Calculated properties

- ordered W0.5Mo0.5Rh in Pmmm, orthorhombic: LDA (VWN) electronic DOS in a window of about ±0.2 eV centered on the Fermi energy 0.523 states/eV per atom
- LaTlSSe in P-6m2, hexagonal, at the lattice parameters of YTlSSe: r2SCAN static k value 18.5
- rutile IrO2, uniaxially strained by -1% along [100]: r2SCAN cell volume per atom 10.6 A^3/atom; vs expt.: unstrained IrO2 (P42/mnm): volume 10.68 Å³/atom (diffraction)
- NbCu3 in P6_3/mmc, hexagonal: r2SCAN+SOC electronic DOS in a window of about ±0.2 eV centered on the Fermi energy 0.890 states/eV per atom